Calculated properties

| Compound | Space group | System | Functional | Remark | Result | measured |
|---|---|---|---|---|---|---|
| tetragonal tungsten trioxide | P4/nmm | - | RPBE | doubtful: it includes the strain energy of another functional's geometry | formation energy -2.01 eV per atom | WO3 (P21/c): formation enthalpy -842.9 kJ/mol |
| monoclinic Sc4In3N7 | C2/m | -2% uniaxial deformation along [010] | PBE | - | mean electron effective mass 0.92 electron masses | - |
| HfO2 | P42/nmc | +1% biaxial strain in the (001) plane | PBE0@PBE | - | theoretical band gap 7.14 eV | unstrained HfO2 (amorphous): band gap 5.7 eV (electron energy loss spectroscopy) |
| trigonal Sr2CaO3 | P-3m1 | (0001) in-plane biaxial strain of +2.4% | PBE | - | energy relative to the unstrained cell 10.32 meV/atom; mean in-plane stress, positive in tension 4.196 GPa | - |
| Tl2VCS | P-6m2 | - | PBE | - | density of states within about 0.2 eV of the Fermi level 0.536 states/eV per atom; spin polarisation near the Fermi level 74.30 %; largest spin moment on one atom 1.029 μB | - |
| quadruple perovskite CaCu3Mn4O12 | Im-3 | - | WC | - | largest spin moment on one atom 2.482 μB | - |
| trigonal Sn4Ge2SeTe5 | P3m1 | (0001) in-plane biaxial strain of +3% | PBEsol | - | energy relative to the unstrained cell 11.52 meV/atom; mean in-plane stress, positive in tension 2.101 GPa | - |
| Ge3Si3N8 | Pm | - | PBE | - | mean electron effective mass 0.37 electron masses | - |